DFT results

crystal  space group  case  theory  result  experiment
Ag2BiO3  Pnn2  Br substituting for O (site 1 of 3), 1 in 12  DFT (r2SCAN)  lattice constant a 6.136 Å; lattice constant b 6.346 Å; lattice constant c 10.17 Å; mean distance from the doped site to its 3 nearest neighbours 2.949 Å; change in volume per atom 7.665 %  -
Cr2Rh2C  R-3m, no. 166  -  DFT-PBEsol  lattice constant a 2.709 Å; lattice constant c 25.92 Å; density 9.728 g/cm³; mean distance to the nearest neighbour 2.187 Å; shortest distance between two atoms 1.937 Å  -
TiMnO4  I-4m2, no. 119  -  DFT (r2SCAN)  lattice constant a 3.739 Å; lattice constant c 9.342 Å  -
Mg2Cd3S4Te  R3m  -  hybrid DFT (HSE06)  lattice constant a 4.203 Å; lattice constant c 51.70 Å; density 4.042 g/cm³; mean distance to the nearest neighbour 2.538 Å; shortest distance between two atoms 2.445 Å  -
Bi2Pd  Pa-3, no. 205  Pb atom occupying a Bi lattice site (Pb_Bi), 1 in every 16 substituted  DFT (r2SCAN)  lattice constant a 6.772 Å; mean distance from the doped site to its 4 nearest neighbours 2.881 Å; change in volume per atom -0.015 %  -
VPd9Sn2  P4/mmm, no. 123  Si atom occupying a Sn lattice site (Si_Sn), 1 in every 4 substituted  DFT (r2SCAN)  lattice constant a 3.940 Å; lattice constant c 11.78 Å; mean distance from the doped site to its 12 nearest neighbours 2.764 Å; change in volume per atom -1.835 %  -
La3CuAl3Si2  P31m  Sb substituting for Si, 1 in 6  DFT (r2SCAN)  lattice constant a 7.317 Å; lattice constant c 4.393 Å; mean distance from the doped site to its 9 nearest neighbours 3.145 Å; change in volume per atom 2.248 %  -
GeS2  Fdd2  C substituting for Ge (site 2 of 2), 1 in 12  DFT (r2SCAN)  lattice constant a 10.78 Å; lattice constant b 22.53 Å; lattice constant c 8.050 Å; mean distance from the doped site to its 4 nearest neighbours 1.850 Å; change in volume per atom -3.015 %  -
MgRu2Al3  P4/mmm, no. 123  Pb atom occupying a Mg lattice site (Pb_Mg), 1 in every 9 substituted  DFT (r2SCAN)  lattice constant a 3.075 Å; lattice constant c 9.455 Å; mean distance from the doped site to its 14 nearest neighbours 3.053 Å; change in volume per atom 1.168 %  -
BaCa2P2  P-3m1  -  hybrid DFT (HSE06)  lattice constant a 4.765 Å; lattice constant c 7.844 Å; density 3.009 g/cm³; mean distance to the nearest neighbour 2.978 Å; shortest distance between two atoms 2.868 Å  -
Ba3YSb3  C2/c, no. 15  -  DFT (r2SCAN)  lattice constant a 10.70 Å; lattice constant b 13.73 Å; lattice constant c 8.651 Å  -
YbPdTl  P31m, no. 157  Ga atom occupying a Tl lattice site (Ga_Tl), 1 in every 9 substituted  DFT (r2SCAN)  lattice constant a 7.701 Å; lattice constant c 3.859 Å; mean distance from the doped site to its 4 nearest neighbours 2.652 Å; change in volume per atom -1.464 %  -
Fe2RhAu  P4/mmm, no. 123  -  DFT (r2SCAN)  lattice constant a 3.885 Å; lattice constant c 3.723 Å  -
CsCl-type RuAl  -  Li atom occupying an Al lattice site (Li_Al), 1 in every 16 substituted  DFT (r2SCAN)  lattice constant a 2.979 Å; mean distance from the doped site to its 8 nearest neighbours 2.581 Å; change in volume per atom -0.339 %  -
BaMgF4  Cmcm, no. 63  -  hybrid DFT (HSE06)  lattice constant a 4.171 Å; lattice constant b 14.55 Å; lattice constant c 5.758 Å; density 4.515 g/cm³; mean distance to the nearest neighbour 2.083 Å; shortest distance between two atoms 1.941 Å  BaMgF4 (orthorhombic, Cmc21): density = 4.539 g/cm³ (293 K, X-ray density)
cubic perovskite BaMoO3  Pm-3m  -  DFT (r2SCAN)  lattice constant a 4.042 Å; density 7.074 g/cm³; mean distance to the nearest neighbour 2.188 Å; mean distance from Mo to its 6 nearest neighbours 2.021 Å  a = 4.04 Å (perovskite type), density = 7.08 g/cm³ (cubic perovskite, theoretical density)
HfTiSSe2Te  Pm  -  r2SCAN+D3(BJ)  lattice constant a 6.347 Å; lattice constant b 3.657 Å; lattice constant c 6.366 Å; density 6.114 g/cm³; mean distance to the nearest neighbour 2.561 Å; mean distance from Hf to its 6 nearest neighbours 2.639 Å  -
Au2Cu3  P4/m, no. 83  Ag atom occupying an Au lattice site (Ag_Au), 1 in every 12 substituted  DFT (r2SCAN)  lattice constant a 6.207 Å; lattice constant c 3.621 Å; mean distance from the doped site to its 12 nearest neighbours 2.726 Å; change in volume per atom -0.088 %  -
hexagonal WC  P-6m2  Sc substituting for W, 1 in 18  DFT (r2SCAN)  lattice constant a 2.926 Å; lattice constant c 2.836 Å; mean distance from the doped site to its 6 nearest neighbours 2.279 Å; change in volume per atom 0.925 %  -
In2Ga4P3Sb3  P3m1  -  DFT (r2SCAN)  lattice constant a 4.199 Å; lattice constant c 20.71 Å  -
Hg2ZnS3  C2, no. 5  -  r2SCAN+D3(BJ)  lattice constant a 6.446 Å; lattice constant b 4.364 Å; lattice constant c 9.411 Å; β of the conventional cell 95.50 °  -
Ti2Co3NiSi4  C222, no. 21  -  DFT (r2SCAN)  lattice constant a 5.098 Å; lattice constant b 9.686 Å; lattice constant c 5.096 Å; density 5.854 g/cm³; mean distance to the nearest neighbour 2.316 Å; mean distance from Si to its 5 nearest neighbours 2.225 Å  -
CaTl2O4  Cmcm, no. 63  -  DFT (r2SCAN)  lattice constant a 3.335 Å; lattice constant b 11.07 Å; lattice constant c 10.51 Å  a = 3.325, b = 11.022, c = 10.479 Å (diffraction, on the paper's own axes)
MgLa2Cu4Si3  C222  -  DFT (r2SCAN)  lattice constant a 5.898 Å; lattice constant b 5.907 Å; lattice constant c 10.22 Å  -
MgCdHg2Se4  I-42m, no. 121  -  DFT (r2SCAN)  lattice constant a 6.127 Å; lattice constant c 12.15 Å  -
GaAl5N3P3  P3m1, no. 156  Sn atom occupying a P lattice site (Sn_P) (next to 4 Al), 1 in every 12 substituted  DFT (r2SCAN)  lattice constant a 3.480 Å; lattice constant c 17.35 Å; mean distance from the doped site to its 4 nearest neighbours 2.533 Å; change in volume per atom 1.304 %  -
monoclinic ZrO2  P21/c, no. 14  Au atom occupying a Zr lattice site (Au_Zr), 1 in every 8 substituted  hybrid DFT (HSE06)  lattice constant a 5.138 Å; lattice constant b 5.185 Å; lattice constant c 5.341 Å; mean distance from the doped site to its 7 nearest neighbours 2.216 Å; change in volume per atom 0.343 %  -
Cu2Al2SSe3  C2, no. 5  -  DFT (r2SCAN)  lattice constant a 12.18 Å; lattice constant b 5.519 Å; lattice constant c 5.516 Å  -
GeSi5C6  Cm, no. 8  -  r2SCAN+D3(BJ)  lattice constant a 11.07 Å; lattice constant b 3.011 Å; lattice constant c 9.573 Å; β of the conventional cell 124.1 °  -
Hf2Ti2VN5  R-3m, no. 166  P atom occupying a N lattice site (P_N) (next to 6 Hf), dopant: P, 20%  DFT-PBEsol  lattice constant a 3.097 Å; lattice constant c 39.73 Å; mean distance from the doped site to its 6 nearest neighbours 2.574 Å; change in volume per atom 10.19 %  -
Li2Cd2Ag  P4/m, no. 83  -  DFT-PBEsol  lattice constant a 6.636 Å; lattice constant c 3.922 Å; density 6.666 g/cm³; mean distance to the nearest neighbour 2.835 Å; mean distance from Ag to its 12 nearest neighbours 2.898 Å  -
CaIn2Ir4Ge4  -  thin film exposing the (001) face, film thickness ~13 Å, plane indexed on the ordered lattice  DFT-PBEsol  lattice constant a 6.871 Å; mean distance to the nearest neighbour 2.505 Å; height between the outermost atoms 12.38 Å  -